C26H34N4 (P-1) (at 3 GPa) was studied in r2SCAN+D3(BJ) (remark: doubtful: the cell isn't fully relaxed), where its volume equals 7 Å³ per atom. Experimentally, C26H34N4 (P-1) at ambient pressure has a volume of 8.30 Å³/atom (173 K, diffraction).